DFT results

Task: estimate the r2SCAN+SOC result for the point defect Sr_Ba (site 1 of 2) in NaBa₃Ru₂O₉ in P3̄m1 (1 in 6) (remark: doubtful: it includes the strain energy of another functional's geometry).
Answer: ΔE_sub 0.1 eV

Q: What does HSE12 give for the (101) surface of α-CuAlBr4 in P-42c (10.0 Å film)?
A: The calculated electronic band gap is 4.7 eV.
Experiment gives bulk CuAlBr4 (P-42c) an optical gap of 4.39 eV (powder, diffuse reflectance onset).

Q: What does PBEsol+DMFT give for FeNi₇ in I4/mmm?
A: The largest local d moment surviving at long times in the paramagnet is 2.489 μ_B and the largest unscreened (instantaneous) d-shell local moment is 2.726 μ_B.

Q: What does DFT (r2SCAN) give for Be₂GeSiAsP₃ in P1?
A: The mean As–neighbor distance (4 nearest neighbors) is 2.312 angstrom.

Task: estimate the r2SCAN+SOC result for the neutral point defect Vac_Au in Au₂Cu₂Sn in P4/mbm (30-atom cell).
Answer: density of states within about 0.4 eV of the Fermi energy 0.276 states/eV per atom

Q: What does r2SCAN+rVV10 give for Rh₅Co in P3̄m1 (remark: doubtful: it includes the strain energy of another functional's geometry)?
A: The heat of formation is 0.0 eV atom⁻¹.

Q: What does vdW-DF3-opt2 give for the (11-20) surface of BaTiF6 in R-3m (11.1 Å film) (remark: doubtful: it includes the strain energy of another functional's geometry)?
A: The surface energy per unit area is 0.3 J/m^2.

Task: estimate the hybrid DFT (HSE06) result for Co₄Ni₅Pt in Amm2.
Answer: calculated electronic band gap 0.0 eV

Task: estimate the PET-MAD-S 1.6 (machine-learned potential) result for HfV3In2C2 in P3m1.
Answer: cell volume per atom 14 Å3/atom

Task: estimate the hybrid DFT (HSE06) result for the point defect In_Pb (site 1 of 2) in Pb₃Cd₂S₅ in C2/m (1 in 9).
Answer: calculated largest Eg near the Fermi energy 1.071 eV and calculated energy gap between occupied and unoccupied states 0.000 eV

Task: estimate the DFT-PBEsol result for the (110) facet of CaBiO₂I in Cmcm (5.2 Å film).
Answer: surface energy per unit area 0.6 J/m^2

Q: What does WC give for the (112̄0) facet of AgCl in R3m (10.4 Å film) (remark: doubtful: it includes the strain energy of another functional's geometry)?
A: The surface energy per unit area is 0.1 J/m^2.